Computed values

Compound, Space group, Case, Functional, Remark, Result, lab value
Sc2GaAl3N6, P3m1, -, sX-LDA, -, calculated widest gap near the Fermi level 1.955 eV; calculated gap between filled and empty levels 1.955 eV, -
Ga3N2P, P31m, "oxygen atom occupying a nitrogen lattice site (O_N) (site 2 of 2), 1 in every 12 substituted", HSE06, -, calculated widest gap near the Fermi level 1.074 eV; calculated gap between filled and empty levels 0.000 eV, -
AlMgNO, Pca21, -, DD-PBE0, -, calculated widest gap near the Fermi level 5.353 eV; calculated gap between filled and empty levels 5.353 eV, -
ReO3-type aluminium fluoride, -, "gallium atom occupying an aluminum lattice site (Ga_Al), 1 in every 16 substituted", HISS, -, calculated widest gap near the Fermi level 11.08 eV; calculated gap between filled and empty levels 11.08 eV, undoped AlF3 (R-3c): band gap 11.0 eV (approximate value)
cation-ordered wurtzite WZn3N4, -, "molybdenum atom occupying a tungsten lattice site (Mo_W), 1 in every 4 substituted", LDA, -, calculated widest gap near the Fermi level 2.396 eV; calculated gap between filled and empty levels 2.396 eV, "undoped WZn3N4 (Pmn21): band gap 4.0 eV (powder, diffuse reflectance)"
BaSrS2O8, P-3m1, "Te substituting for S, 1 in 6", DD-RSH-CAM, -, calculated widest gap near the Fermi level 8.919 eV; calculated gap between filled and empty levels 8.919 eV, -
thortveitite-type scandium pyrogermanate, C2/m, "lithium atom occupying a germanium lattice site (Li_Ge), 1 in every 6 substituted", r2SCAN, -, calculated widest gap near the Fermi level 3.439 eV; calculated gap between filled and empty levels 0.978 eV, -
orthorhombic perovskite scandium aluminate, -, "arsenic atom occupying an aluminum lattice site (As_Al), 1 in every 8 substituted", HSE06, -, calculated widest gap near the Fermi level 4.012 eV; calculated gap between filled and empty levels 4.012 eV, -
cotunnite hafnia, Pnma, "copper atom occupying a hafnium lattice site (Cu_Hf), 25% Cu substitution", CAM-B3LYP, "doubtful: the moment doesn't fit the electron count, so bands are partly filled on this k-mesh", calculated widest gap near the Fermi level 3.520 eV; calculated gap between filled and empty levels 0.000 eV; net spin moment of the cell 1.25 μB; largest spin moment on one atom 0.794 μB, undoped HfO2 (P21/c): band gap 5.9 eV
GaCd2CuTe4, I-42m, -, DSH, -, calculated widest gap near the Fermi level 1.599 eV; calculated gap between filled and empty levels 1.599 eV, -
Al2Sr3As4, C2/c, "lead atom occupying an aluminum lattice site (Pb_Al), 1 in every 8 substituted", HSE06, -, calculated widest gap near the Fermi level 0.485 eV; calculated gap between filled and empty levels 0.343 eV; net spin moment of the cell 1 μB; largest spin moment on one atom 0.104 μB, -
lithium bromide, P42/mnm, "tellurium atom occupying a bromine lattice site (Te_Br), 1 in every 16 substituted", HSE06, -, calculated widest gap near the Fermi level 2.972 eV; calculated gap between filled and empty levels 1.651 eV; net spin moment of the cell 1 μB; largest spin moment on one atom 0.578 μB, "undoped LiBr (NaCl structure, Fm-3m): band gap 7.6 eV"
NbCl3Br, C2/m, "neutral chlorine monovacancy (V_Cl) (2-fold site), 30-atom simulation cell", HSE06+D3(BJ), -, calculated widest gap near the Fermi level 1.503 eV; calculated gap between filled and empty levels 0.000 eV; net spin moment of the cell 1 μB; largest spin moment on one atom 0.186 μB, -
Sc3InAl2N6, Pmmm, -, r2SCAN0, -, calculated widest gap near the Fermi level 2.897 eV; calculated gap between filled and empty levels 2.897 eV, -
SnSSe, F-43m, "chlorine atom occupying a sulfur lattice site (Cl_S), 1 in every 16 substituted", PBEsol, -, calculated widest gap near the Fermi level 0.458 eV; calculated gap between filled and empty levels 0.000 eV, "SnSSe (alloy, P-3m1): band gap 1.59 eV (nanostructure, diffuse reflectance)"
SnSr4O6, R-3c, "lead atom occupying a tin lattice site (Pb_Sn), 1 in every 4 substituted", LDA, -, calculated widest gap near the Fermi level 2.537 eV; calculated gap between filled and empty levels 2.537 eV, -
Li3ClI2, Imm2, "neutral chlorine monovacancy (V_Cl), 30-atom simulation cell", AM05, -, calculated widest gap near the Fermi level 2.488 eV; calculated gap between filled and empty levels 1.055 eV, -
cubic pyrochlore calcium pyrotantalate, -, -, GW (G0W0 from HSE06), -, calculated widest gap near the Fermi level 4.553 eV; calculated gap between filled and empty levels 4.553 eV, -
Ti2ZrGeO8, C222, "neutral oxygen monovacancy (V_O) (next to 2 Ti and 1 Zr), 72-atom simulation cell", OFR2, -, calculated widest gap near the Fermi level 2.402 eV; calculated gap between filled and empty levels 0.274 eV, -
Al3In4As4Sb3, Imm2, -, HSE12s, -, calculated widest gap near the Fermi level 0.772 eV; calculated gap between filled and empty levels 0.772 eV, -
ScBi3O6, P21/c, -, r2SCAN, -, calculated widest gap near the Fermi level 2.699 eV; calculated gap between filled and empty levels 2.699 eV, -
cubic perovskite strontium germanate, -, -, HSE12s, -, calculated widest gap near the Fermi level 2.775 eV; calculated gap between filled and empty levels 2.775 eV, band gap 2.7 eV (cubic perovskite)
Cd5MgSeTe5, Pm, "neutral cadmium monovacancy (V_Cd) (site 2 of 5), 24-atom simulation cell", r2SCAN, "doubtful: a missing or small moment may come from starting with too little spin, or none", calculated widest gap near the Fermi level 1.332 eV; calculated gap between filled and empty levels 0.000 eV, -
Na2Te2O7, Imma, "Ag substituting for Na (site 1 of 2), 1 in 8", r2SCAN, -, calculated widest gap near the Fermi level 0.617 eV; calculated gap between filled and empty levels 0.248 eV, -
TlYP2Se6, P21, "neutral selenium monovacancy (V_Se) (site 5 of 6), 40-atom simulation cell", DSH, -, calculated widest gap near the Fermi level 2.468 eV; calculated gap between filled and empty levels 2.468 eV, -
SrGe2O5, P-1, "neutral hydrogen at an interstitial site (H_i), 48-atom simulation cell", HSE06, -, calculated widest gap near the Fermi level 4.108 eV; calculated gap between filled and empty levels 0.000 eV, -
Cd6Se5Te, Pmm2, -, DSH, -, calculated widest gap near the Fermi level 1.552 eV; calculated gap between filled and empty levels 1.552 eV, -
Cd3SeTe2, P2, "neutral Se-on-Te antisite (site 1 of 3), 24-atom cell", r2SCAN-L, -, calculated widest gap near the Fermi level 0.787 eV; calculated gap between filled and empty levels 0.787 eV, -
Sn2Pb4SeTe5, P3m1, "gold atom occupying a lead lattice site (Au_Pb) (site 4 of 4), 1 in every 12 substituted", r2SCAN, -, calculated widest gap near the Fermi level 0.595 eV; calculated gap between filled and empty levels 0.000 eV, -
Ga2S2Te, I41md, "Br substituting for Te, 1 in 6", PBEsol, -, calculated widest gap near the Fermi level 1.421 eV; calculated gap between filled and empty levels 0.000 eV, -
CsAuS, Cmcm, "As substituting for S, 1 in 8", HSE06, -, calculated widest gap near the Fermi level 1.302 eV; calculated gap between filled and empty levels 1.302 eV; net spin moment of the cell 1 μB; largest spin moment on one atom 0.366 μB, -
thortveitite-type indium disilicate, -, "titanium atom occupying an indium lattice site (Ti_In), 1 in every 8 substituted", MS0, -, calculated widest gap near the Fermi level 2.975 eV; calculated gap between filled and empty levels 0.766 eV, -